DFT results

Compound & Space group & Case & Theory & Result & experiment \\
\hline
Be2AsO2 & P3 & - & r2SCAN+rVV10 & volumetric mass density 3.01 g cm⁻³; E_hull (compound itself excluded from the hull) 191 meV atom⁻¹; cohesive energy 5.53 eV/atom & - \\
KCaScF6 & Imma & NSP calculation & r2SCAN & formation enthalpy -3.95 eV/atom & - \\
AgBr & C2/m & - & HSE06 & formation enthalpy -0.47 eV/atom & AgBr (bromargyrite, Fm-3m): formation enthalpy -100.4 kJ/mol, or -0.5203 eV/atom (298 K) \\
NaMnInS3 & Cmcm & - & r2SCAN & largest atomic magnetic moment 4.03 Bohr magnetons; net magnetization 0.00 T; energetic preference for ferromagnetism over the lowest-lying alternative ordering -108 meV per magnetic atom & - \\
Tl3ThF7 & Cmcm & - & r2SCAN+rVV10 & shear modulus 19 GPa; Young's modulus 51 GPa & - \\
Cs2ThI3Cl3 & R3 & - & r2SCAN & total magnetic moment per atom 0.00 μB per atom & - \\
NaPd2AuSb & P4/nmm & - & PBE & volumetric mass density 8.72 g cm⁻³; E_hull (compound itself excluded from the hull) 122 meV atom⁻¹; cohesive energy 3.15 eV/atom; DOS at the Fermi level 0.53 per eV per atom & - \\
HfO2 & C2/c & - & HSE06 & computed band-gap energy 5.86 eV & HfO2 (phase not stated): band gap 5.8 eV (approximate value) \\
W2Ni3Os3 & P-6m2 & - & PBE & volumetric mass density 17.08 g cm⁻³; E_hull (compound itself excluded from the hull) 43 meV atom⁻¹; cohesive energy 7.08 eV/atom; DOS at the Fermi level 0.65 per eV per atom & - \\
LiLu2NbO6 & Pmn2_1 & - & r2SCAN & volume per atom 12.8 Å3/atom & - \\
ordered K0.5Na0.5Si4 & Pm & - & r2SCAN+rVV10 & formation enthalpy 0.00 eV/atom & - \\
LiAlF4 & P2_1/c & - & HSE06 & computed band-gap energy 10.20 eV & - \\
LiCu2SbS4 & P-42m & - & HSE06 & total magnetic moment per atom 0.00 μB per atom & - \\
RbNiCrF6 & P4_2/mmc & - & r2SCAN & formation enthalpy -2.79 eV/atom & - \\
GdHS & P-6m2 & - & r2SCAN & total magnetic moment per atom 0.00 μB per atom & - \\
RbNaO & R-3m & - & r2SCAN+rVV10 & shear modulus 8 GPa; Young's modulus 20 GPa & - \\
CdFeO3 & Cm & - & r2SCAN & total magnetic moment per atom 0.00 μB per atom & - \\
BeWO4 & F-43m & - & r2SCAN & bulk modulus B 90 GPa & - \\
Li2RuOsO6 & R3 & - & r2SCAN & volume per atom 9.7 Å3/atom & - \\
NaEu(CO3)2 & R-3 & - & the Hubbard-I limit (on PBEsol, with multiplets scaled to measurement) & valence-band-to-4f charge-transfer energy 2.4 eV; lanthanide valence in the Hubbard-I approximation 3 & - \\
cubic SrSi2 & - & - & r2SCAN+rVV10 & bulk modulus B 65 GPa & bulk modulus 50.3 GPa (SrSi2 type) \\
MnHfO2F2 & I4_1md & - & r2SCAN+U & total magnetic moment per atom 0.00 μB per atom & - \\
Ba2AlRuO6 & P-3m1 & - & r2SCAN & computed smallest direct gap 1.32 eV & - \\
K2NiCoCl6 & P-3m1 & - & r2SCAN+U+rVV10 & formation enthalpy -1.53 eV/atom & - \\